formula & symmetry & system & theory & remark & result & measured \\
\hline
zinc-blende SiGe & F-43m & - & PBEsol & - & energy relative to the P-6m2 structure -6.37 meV/atom & - \\
orthorhombic In2GaAs3 & #44 & +6.75% [001]/[100] shear strain & PBE & without LO-TO splitting & top optical phonon 236 cm⁻¹ & - \\
trigonal Sn3GeSi2 & #156 & - & PBE & - & lattice constant a 4.321 Å; lattice constant c 10.58 Å; density 4.708 g/cm³; mean distance to the nearest neighbour 2.570 Å; shortest distance from Sn to its first shell of neighbours 2.631 Å; longest distance from Sn to its first shell of neighbours 2.868 Å & - \\
HfZr2SiO8 & P2/m & on the lattice of HfZr2TiO8 & RPBE & doubtful & hole mass (harmonic mean over directions) 0.867 m_e & - \\
WCu & R-3m & -0.75% biaxial strain in the (0001) plane & PBE & - & density of states within about 0.2 eV of the Fermi level 0.593 states/eV per atom; mean Fermi velocity 6.004 10⁵ m/s & - \\
sibirskite (CaHBO3) & - & -2% biaxial strain parallel to (001) & PBE & - & energy relative to the unstrained cell 3.835 meV/atom; mean in-plane stress, positive in tension -2.588 GPa & - \\
La2ScLuO6 & Pm & - & SevenNet-0 (machine-learned potential) & without LO-TO splitting & top optical phonon 565 cm⁻¹ & - \\
tetragonal Cs2SnGeBr6 & #123 & - & LDA & - & calculated band gap 0.00 eV & Cs2SnGeBr6 (alloy, Pm-3m): band gap 1.9 eV (diffuse reflectance) \\
rhombohedral LiSbS2 & #166 & - & PBEsol & - & bulk modulus 49 GPa & - \\
GaS & - & 2D sheet & revTPSS & - & ionization potential 6.36 eV & - \\
hexagonal SnO2 & #180 & - & PBE+D3 & - & mean electron mass 0.35 electron masses & SnO2 (P42/mnm): electron mass 0.3 m_e (density-of-states) \\
tetragonal BaPbGe2O6 & #123 & - & PBEsol & - & volume 11.6 Å³ per atom & - \\
monoclinic ScGaN2 & #12 & +1% biaxial strain parallel to (001) & PBE & - & energy relative to the unstrained cell 2.076 meV/atom; mean in-plane stress, positive in tension 3.348 GPa & - \\
rhombohedral NaNdS2 & #166 & - & r2SCAN0+D4 & - & largest spin moment on one atom 2.989 μB & - \\
orthorhombic SnGeO2 & #36 & - & PBEsol & - & calculated smallest direct gap 2.029 eV & - \\
rhombohedral HfWVC2 & #160 & - & PET-OMat-S (machine-learned potential) & - & volume 12.1 Å³ per atom & - \\